| Formula | Symmetry | System | Theory | Remark | Result | observed |
|---|---|---|---|---|---|---|
| C4Ta3Zr | I4/mmm | - | LDA | - | density 12.74 g/cc; formation energy with respect to competing phases 13 meV/atom; DOS at the Fermi level 0.30 per eV per atom | - |
| lithium beryllium silicate | I-4 | - | HSE06 | - | computed minimum vertical gap between the valence and conduction bands 8.47 eV | - |
| O32TiY15 | Cm | - | r²SCAN | the magnetic order is undecided | net spin moment 0.02 Bohr magnetons per atom | - |
| Ag2BaGe2 | I4/mmm | - | LDA | - | mean atomic volume 21.4 Å³/atom | volume 22.42 Å³/atom (diffraction) |
| Ir3Si4Zr2 | Cmce | - | r²SCAN | - | heat of formation -0.99 eV/atom | - |
| Ag4Cd | I4/m | - | r2SCAN+rVV10 | - | computed VBM–CBM gap 0.00 eV | - |
| F4LaRb | Pnma | - | r²SCAN | - | elongation of the Wulff shape 1.02; flatness of the Wulff construction 1.207; Wulff area fraction of the main facet family 34 %; mean surface energy of the equilibrium morphology 0.46 J m⁻²; energy of formation of a 5 nm nanocrystal -3.944 eV/atom; equilibrium crystal shape (ECS) sphericity Ψ 0.93 | - |
| InNSc2 | Cmcm | - | HSE06 | - | computed VBM–CBM gap 0.00 eV | - |
| K3O8V3 | P-3m1 | - | r2SCAN+U+rVV10 | - | largest atom-resolved magnetic moment 1.47 Bohr magnetons; magnetization 0.00 T; energy of the lowest non-ferromagnetic order relative to the ferromagnetic state -5 meV per magnetic atom | - |
| hexagonal GaO3Y | P63cm | - | HSE06 | - | computed VBM–CBM gap 4.76 eV | - |
| AlSc2Te | Cmcm | point defect V_Al[0] | r²SCAN | - | net magnetic moment of the vacancy supercell relative to the pristine supercell 1.8 Bohr magnetons | - |
| NbS | P-6m2 | (10-10) surface | r²SCAN | - | specific surface energy 1.23 J m⁻² | - |
| AgAlO2 | P63/mmc | (10-10) surface | HSE06, as a correction to r2SCAN+rVV10 | - | HSE06 depth of the valence band maximum below the vacuum level 6.37 eV; depth of the HSE06 conduction band edge below the vacuum level at the most stable surface 3.49 eV | - |
| Cu3Sb4Y3 | I-43d | - | r2SCAN+rVV10 | - | net spin moment 0.00 Bohr magnetons per atom | - |
| Ca3Cl10Cs4 | I4/mmm | - | r2SCAN+rVV10 | - | net spin moment 0.00 Bohr magnetons per atom | - |
| Al5Bi3O12 | Ia-3d | - | HSE06 | - | computed minimum vertical gap between the valence and conduction bands 4.59 eV | - |